Computed values

| Formula | Space group | Case | Method | Remark | Result | experimental value |
|---|---|---|---|---|---|---|
| Co5Ni3Si4 | No. 6 | - | GGA-PBEsol | - | density 7.78 g/cm^3; total density of states (TDOS) at EF 0.83 per eV per atom | - |
| InSe grown at 650 °C (anion share 0.6) with Cd at a doping level of 10^17.3 cm⁻³ | - | - | Our DFT code (r2SCAN) | - | log10 of the free hole concentration p in cm⁻³ 17.17; log10 of the compensating charge density in cm⁻³ 16.15; decimal logarithm of the solubility in atoms per cubic centimetre 18.27; supersaturation of the dopant -0.230 eV | - |
| Ti8C5 | R-3m | interstitial He | r²SCAN | - | interstitial helium binding energy -2.53 eV; lattice volume expansion due to a single helium interstitial 4.7 Å³; Δμ_tot of the cell upon incorporation of a single He atom 0.00 Bohr magnetons | - |
| SrNi2 | No. 227 | - | GGA-PBE | - | density 6.62 g/cm^3; decomposition energy (negative if stable) 38 meV per atom; cohesive energy of the solid 3.70 eV per atom; total density of states (TDOS) at EF 1.01 per eV per atom | - |
| Pd4PtSbP | P4/mmm | - | r²SCAN | - | average volume per atom 15.9 Å3/atom | - |
| ScNiAl2 | Cmcm | (010) surface | PET-MAD | - | transition-state energy ETS for dissociative adsorption of NH3 (ML force field for both relaxation and energies) -0.37 eV; machine learning force field (MLFF) energy of nondissociative NH3 adsorption at MLFF-relaxed geometries -1.15 eV; E_ads(dissociated NH3, adjacent fragments, MLIP//MLIP) -1.82 eV | - |
| BN | No. 194 | - | r2SCAN+D4 | - | density 2.16 g/cm^3; decomposition energy (negative if stable) 12 meV per atom | density 2.27 g/cm³ (h-BN) |
| threefold-coordinated oxygen vacancy adjacent to Sr in polar HfO2 at Δμ(O) = −4.5 eV | - | - | VASP (PBEsol, Makov-Payne) | - | thermal trap depth of the first electron 1.15 eV; U (correlation energy) 0.497 eV; binding energy 2.30 eV | - |
| LaOs2B2 | No. 70 | - | r²SCAN | - | density 11.68 g/cm^3; decomposition energy (negative if stable) -68 meV per atom; cohesive energy of the solid 7.03 eV per atom; total density of states (TDOS) at EF 0.31 per eV per atom | - |
| BaPt5 | P6/mmm | - | r²SCAN | - | density 15.90 g/cm^3; decomposition energy (negative if stable) -90 meV per atom; cohesive energy of the solid 5.64 eV per atom; total density of states (TDOS) at EF 0.50 per eV per atom | density 16.21 g/cm³ (CaCu5 type, X-ray density, X-ray powder diffraction) |
| Li5Pd8Pb3 | No. 221 | (111)-oriented surface | r2SCAN+rVV10 | - | surface energy γ 1.21 J/m^2 | - |
| ZnBeS2 | No. 122 | - | a fit to the RPA's screening (on r2SCAN's bands) | - | range-separation parameter μ 1.32 Å⁻¹ | - |
| Zr-doped Cu (0.067% Zr, grain size d = 120 nm, Σ5(310) GBs) | - | - | PBE segregation energy in McLean's isotherm | - | solute concentration in the bulk of the grains 0.000 at% | - |
| Rb3GaO3 | No. 12 | - | r²SCAN | - | magnetic moment 0.00 μB per atom | - |
| Cs2Cd2O3 | No. 12 | - | HSE | - | calculated Eg^dir 2.35 eV | - |
| Cu2O doped to 10^19.9 cm⁻³ with sodium, grown at 875 °C in 10^−2 bar of hydrogen with the anion chemical potential a fraction 1 of the way from the anion-poor to the anion-rich limit, and subsequently annealed at 600 °C | - | - | Our DFT code (r2SCAN) | hydrogen from H2 or its compound with the anion, whichever gives it the lower chemical potential | acceptor depth 0.145 eV; log10 of the compensating charge density in cm⁻³ 16.07 | - |
| ordered SrGa1.5Al0.5 | No. 187 | - | r²SCAN | - | density 4.34 g/cm^3; decomposition energy (negative if stable) 3 meV per atom; cohesive energy of the solid 3.14 eV per atom; total density of states (TDOS) at EF 0.41 per eV per atom | - |
| Pd4Sn | No. 87 | (121)-oriented surface | PET-MAD, on a structure that it relaxed and DFT didn't | - | oxygen adatom adsorption energy Ead predicted by an ML potential on its own relaxed structure 1.38 eV; ΔE_ads of OH (ML potential for both geometry optimisation and energy) 0.33 eV; oxygen adsorption energy minus OH adsorption energy, relaxed and evaluated with a machine-learning interatomic potential 1.05 eV | - |
| CdTe grown at 800 °C (anion share 0.2) with Na at a doping level of 10^16.65 cm⁻³ | - | - | Our DFT code (r2SCAN) | - | log10 of the free hole concentration p in cm⁻³ 16.88; acceptor depth 0.0498 eV; log10 of the compensating charge density in cm⁻³ 16.23; supersaturation of the dopant -0.594 eV | - |
| Rh2TiAl | No. 225 | (110)-oriented surface | r²SCAN | - | surface energy γ 1.83 J/m^2 | - |
| Rh/Ru(0001) at +1.5% strain, 290 °C, 10000 Pa | - | - | Our DFT code (PBE) | counted from water less hydrogen | energy of oxygen in the adsorbed state 0.61 eV | - |
| CsBe2AlS4 | No. 46 | (011)-oriented surface | r2SCAN+rVV10 | - | surface energy γ 0.44 J/m^2 | - |
| NdCuSi | No. 109 | - | GGA-PBEsol | - | density 6.65 g/cm^3; total density of states (TDOS) at EF 0.85 per eV per atom | - |
| ScPdAu2 | No. 139 | - | r²SCAN | - | magnetic moment 0.00 μB per atom | - |
| CsLaBe4N4 | No. 124 | (100)-oriented surface | r2SCAN+rVV10 | - | surface energy γ 0.93 J/m^2 | - |
| Sc2CCl2 | R-3m | - | optB88-vdW | - | magnetic moment 0.00 μB per atom | - |
| GeF(OEt)3, 200 °C | - | - | B3LYP-D3(BJ) | - | ΔEr on the oxide surface -0.21 eV | - |
| YCBr | No. 12 | - | r2SCAN+rVV10 | - | magnetic moment 0.00 μB per atom | - |
| W3B | No. 63 | (111)-oriented surface | r²SCAN | - | E_vac − EF 4.95 eV | - |
| Bi2GeTe4 | No. 166 | - | r²SCAN | - | average volume per atom 33.7 Å3/atom | volume 29.61 Å³/atom (diffraction) |
| B2 TmMg | Pm-3m | (210) surface | r²SCAN | - | E_vac − EF 3.39 eV | - |
| KCu3S2 | No. 164 | - | r²SCAN | - | density 3.49 g/cm^3; cohesive energy of the solid 3.67 eV per atom | KCu3S2 (CsAg3S2 type, C2/m): density 4.46 g/cm³ (X-ray density, X-ray diffraction) |